Computed values

Calculations on LiGaGe (P6₃mc, hexagonal) (under biaxial strain of +2% in the (0001) plane, other dimensions fixed) with GGA-PBEsol yield an electronic density of states near the Fermi level (within about 0.2 eV) of 0.107 states/eV per atom, an E_strained − E_unstrained of 6.783 meV atom⁻¹ and a direction-averaged in-plane stress σ_ip (positive for tension) of 3.003 GPa.
Calculations on Pt₂ZnAg (P4/mmm, tetragonal) with rSCAN (remark: doubtful: it includes the strain energy of another functional's geometry) yield a formation energy of -0.26 eV/atom.
Calculations on CoCuSb6 (Pmn21) (+3% uniaxial strain along [010]) with PBE+D3(BJ) yield an electronic density of states near the Fermi level (within about 0.4 eV) of 0.510 states/eV per atom, an E_strained − E_unstrained of 2.843 meV atom⁻¹ and a uniaxial stress (tension positive) of 1.433 GPa.
Calculations on LiFe₆Ga₄ (R-3m, rhombohedral) (-3% biaxial strain parallel to (0001)) with GGA-PBEsol yield a strain along the (0001) plane normal of 1.254 %.
Calculations on K5Sr2As3 (I4/mmm) with GGA-PBE yield a density of 2.689 g/cm^3, a mean nearest-neighbour distance of 3.394 Å, an a-axis lattice constant of 5.468 Å, a lattice constant c of 24.61 Å and an average distance from the As site to its first coordination shell of 3.489 Å.
With rSCAN, we obtain for low quartz (silica) a ΔE relative to P1 of -50.64 meV atom⁻¹.
With MACE-MPA-0 (machine-learned potential), we obtain for TaMn₆Al₃As₃ (P-6m2, hexagonal) (-3.6% biaxial strain parallel to (0001)) a cell volume per atom of 13.2 Å^3/atom.
With GGA-PBEsol, we obtain for ZrTi₃O₈ (Cm, monoclinic) an a-axis lattice constant of 10.57 Å, a lattice parameter b of 3.837 Å, a lattice constant c of 7.649 Å, a density of 4.158 g/cm^3, a mean nearest-neighbour distance of 1.930 Å and a conventional unit cell angle β of 110.9 degrees.
Calculations on CoAgCu (P3m1, trigonal) with PET-OMat-S (machine-learned potential) yield a cell volume per atom of 13.6 Å^3/atom.
With GGA-PBE, we obtain for Zr₂Cr₆Fe₁₁ (R-3m, rhombohedral) a cell volume per atom of 12.6 Å^3/atom.
Measurements on unstrained Ti (P63/mmc) find a volume of 17.66 Å³/atom (diffraction). With LDA, we obtain for α-Ti (P63/mmc) (+1.6% biaxial strain in the (0001) plane) a cell volume per atom of 16.5 Å^3/atom.
Calculations on LiCaGa (P-6m2, hexagonal) with r2SCAN+D4 yield an electronic density of states near the Fermi level (within about 0.2 eV) of 0.749 states/eV per atom.
Calculations on TaNb₃P₄ (Pmm2, orthorhombic) (+1.2% biaxial strain parallel to (010)) with r²SCAN yield an a-axis lattice constant of 3.371 Å, a lattice parameter b of 3.306 Å, a lattice constant c of 11.56 Å, a density of 7.519 g/cm^3, a mean nearest-neighbour distance of 2.546 Å and a minimum first-shell distance around Ta of 2.536 Å.
With r2SCAN+D3(BJ)-ATM, we obtain for BaCaTi₂O₆ (P4/mmm, tetragonal) (+1.8% [110]/[001] shear strain) a theoretical energy gap of 2.23 eV.
With MACE-MPA-0 (machine-learned potential), we obtain for Li3SbO4 (Pmn21) (remark: without LO-TO splitting) an ω_max(Γ) of 711 1/cm.
Experimentally, TlCl (Pm-3m) has a volume of 29.68 Å³/atom (diffraction). Calculations on thallium chloride (TlCl) (Cmcm, orthorhombic) with GGA-PBEsol yield a cell volume per atom of 29.0 Å^3/atom.
With PET-OMat-S (machine-learned potential), we obtain for Li4GaH4 (I4/m) an elastic stiffness constant C44 of 45.93 GPa, a VRH Poisson's ratio of 0.118, a polycrystalline longitudinal elastic wave velocity v_l of 6.459 km s⁻¹, a polycrystalline transverse sound velocity of 4.251 km s⁻¹ and a Debye temperature from elastic constants of 647.4 K.
Calculations on Nb₂GaCo₃ (P6₃/mmc, hexagonal) with rSCAN yield a theoretical energy gap of 0.00 eV.
Calculations on W₂Mo₂Se₃Te₅ (Pm, monoclinic) (+1.5% uniaxial deformation along [010]) with rev-vdW-DF2 yield an electronic density of states near the Fermi level (within about 0.4 eV) of 0.319 states/eV per atom, an E_strained − E_unstrained of 1.933 meV atom⁻¹ and a uniaxial stress (tension positive) of 1.377 GPa.
Calculations on CdHgCa2S4 (P3m1) with GGA-PBE yield a reciprocal of the direction-averaged inverse hole effective mass of 0.370 mₑ, an arithmetic mean of the Voigt and Reuss shear moduli of 8.98 GPa, a polycrystalline Young's modulus (Hill) of 25.18 GPa, an elastic stiffness constant C11 of 59.07 GPa and an elastic stiffness constant C12 of 38.07 GPa.
With GGA-PBE, we obtain for Al₂B₂N₃P (P-6m2, hexagonal) a theoretical energy gap of 0.00 eV.
In the lab, Ge3N4 (phase not stated) shows a formation enthalpy of -68.2 kJ/mol (298 K). With LDA, we obtain for germanium nitride (Ge₃N₄) (I-43d, cubic) (remark: doubtful) a formation energy of -0.29 eV/atom.
With PBE0@PBE, we obtain for LaYAl₂O₆ (R32, rhombohedral) a theoretical energy gap of 7.40 eV.
Calculations on a freestanding sheet of tantalum ditelluride (TaTe₂) (under an in-plane biaxial strain of +4.5%) with LDA yield a mean nearest-neighbour distance of 2.793 Å, a thickness t measured between outermost atomic centres of 3.514 Å, a minimum first-shell distance around Ta of 2.793 Å and a maximum distance from Ta to its first-shell neighbors of 2.793 Å.
When unstrained SbSeI (Pnma) is measured, the band gap is 1.71 eV. Calculations on antimony selenoiodide (SbSeI) (Pnma, orthorhombic) (+2.4% biaxial strain parallel to (100)) with HSE06@PBE yield a theoretical energy gap of 1.91 eV.
Calculations on Pb3SnSTe3 (P4/mmm) (-0.5% biaxial strain in the (001) plane) with GGA-PBEsol yield a strain along the (001) plane normal of 0.046 %.
With GGA-PBEsol, we obtain for InGe (F-43m, cubic) a density of 5.437 g/cm^3, a mean nearest-neighbour distance of 2.649 Å, an a-axis lattice constant of 6.118 Å and an In-site bond length averaged over the 4 nearest neighbours of 2.649 Å.
Calculations on TaHfCN (P3m1) with LDA yield an electronic density of states near the Fermi level (within about 0.2 eV) of 0.649 states/eV per atom and an average v_F of 3.273 10⁵ m/s.
Calculations on YGe₂NbO₈ (I-4, tetragonal) with GGA-PBE (remark: doubtful) yield a reciprocal of the direction-averaged inverse hole effective mass of 1.635 mₑ.
With optB88-vdW, we obtain for LiCuO₂ (C2/m, monoclinic) (at 10 gigapascals) a minimum optical phonon frequency ω_min at the Γ point (imaginary modes negative) of 207.1 1/cm.
Calculations on YGa₃ (Pm-3m, cubic) with GGA-PBEsol (remark: doubtful) yield an average v_F of 7.588 10⁵ m/s.
Calculations on β-Si3N4 (P63/m) (+0.75% biaxial strain in the (0001) plane) with GFN1-xTB (tight binding) yield a reciprocal of the direction-averaged inverse hole effective mass of 1.743 mₑ, an E_strained − E_unstrained of 1.610 meV atom⁻¹ and a direction-averaged in-plane stress σ_ip (positive for tension) of 3.023 GPa.